DFT results

Formula & Space group & System & Method & Remark & Result & lab value \\
\hline
Cs2 F6 In1 Tl1 & Fm-3m & keeping the Cs2TlFeF6 lattice & PBE & - & mean nearest-neighbor separation 2.390 Å; average distance from the In site to its 6 nearest neighbors 2.093 Å & - \\
SiGe5N8 & Pm & +1.5% uniaxial strain along [001] & r²SCAN & - & maximum distance from N to its first-shell neighbors 1.878 Å; average strain perpendicular to the loading direction -0.433 % & - \\
In3 Ir1 V2 & P63/mmc & - & PBE & - & largest on-site spin moment 2.200 μ_B & - \\
Mg4 Na1 Sc1 & F-43m & - & PBEsol & - & lowest q = 0 optical phonon frequency ν_opt (minus sign if imaginary) 81.86 cm⁻¹ & - \\
purple plague (Al2Au) & Fm-3m & - & PET-OMat-S (machine-learned potential) & - & lowest q = 0 optical phonon frequency ν_opt (minus sign if imaginary) 202.8 cm⁻¹ & - \\
InBSb2 & P-4m2 & -1% biaxial strain in the (001) plane & PBE & - & density of states within about 0.2 eV of the Fermi energy 0.154 states/eV per atom; elastic strain energy 1.536 meV/atom; mean in-plane stress (negative in compression) -0.941 GPa & - \\
moly disulfide & - & two-dimensional crystal, strained -2.4% along both in-plane axes & PBE & - & theoretical VBM–CBM gap 1.82 eV & - \\
ordered Hg0.5Zn0.5Te & P-4m2 & - & Stillinger-Weber (force field) & - & V/N 30.9 A^3/atom & - \\
InB3N4 & Imm2 & at 3 GPa & LAK & - & density of states within about 0.2 eV of the Fermi energy 0.034 states/eV per atom & - \\
ScAgSn2O6 & I-42m & - & PBE & doubtful: it includes the strain energy of another functional's geometry & E_f -1.56 eV per atom & - \\
CaCNSb & R3m & - & PBEsol & - & theoretical minimum direct energy gap 0.667 eV & - \\
ordered Cd0.5Zn0.5Te & P4/mmm & - & PBE & - & density of states within about 0.2 eV of the Fermi energy 0.477 states/eV per atom; mean carrier speed at the Fermi energy 5.425 10⁵ m/s & - \\
Ag1 Cl2 Li1 & R-3m & - & PBE+D3(BJ) & - & elastic Debye temperature θD 229.8 K & - \\
rock salt lanthanum monophosphide & Fm-3m & - & PBEsol & - & longitudinal acoustic velocity (polycrystalline average) 5.149 km s⁻¹; transverse sound velocity vt of the polycrystalline aggregate 2.969 km s⁻¹; elastic Debye temperature θD 328.4 K & - \\
P1 Zn1 Zr1 & P-62m & - & SevenNet-l3i5 (machine-learned potential) & without LO-TO splitting & highest optical phonon frequency at Γ 286 cm⁻¹ & - \\
InGaAlN3 & Cm & +1.2% biaxial strain in the (010) plane & revPBE & - & directionally averaged hole effective mass (harmonic mean) 0.446 mₑ & - \\
β-BaCu2S2 & - & - & GW (G₀W₀@PBE) & - & theoretical VBM–CBM gap 0.80 eV & BaCu2S2 (α, Pnma): band gap 2.3 eV \\
In6 Se7 & P21/m & -2.25% equibiaxial strain in (100), other strain components zero & PBE & - & theoretical VBM–CBM gap 0.00 eV & unstrained In6 Se7 (P21/m): band gap 0.77 eV (20 K, microtransmittance) \\
Br1 Cs1 I2 Pb1 & P4/mmm & - & PET-OMat-S+D3(BJ) (machine-learned potential) & - & E_f -1.35 eV per atom & - \\
B2 AlRu & Pm-3m & - & MACE-MPA-0 (machine-learned potential) & - & G_VRH 120.6 GPa; Young's modulus E in the Hill approximation 298.6 GPa; C11 354.8 GPa; C12 107.8 GPa; C44 118.7 GPa & shear modulus 106 GPa (polycrystal, experimental column of Table 8), Young's modulus 267 GPa (B2) \\
CoPt3Si4 & Pm & - & PBE & without LO-TO splitting & highest optical phonon frequency at Γ 443 cm⁻¹ & - \\
Cs4V2S5 & Cm & - & PBEsol & - & distance from vanadium to the closest atom in its first coordination shell 2.156 Å; maximum distance from V to its first-shell neighbors 2.181 Å & - \\
ordered Sn0.25Si0.25Ge0.5 & Fmm2 & +1% isotropic strain within the (001) plane & GFN1-xTB (tight binding) & - & V/N 26.8 A^3/atom & - \\
MnNiS2 & Fd-3m & - & LDA & - & density of states within about 0.4 eV of the Fermi energy 0.750 states/eV per atom; spin polarisation in the vicinity of the Fermi level -11.37 %; largest on-site spin moment 3.064 μ_B & - \\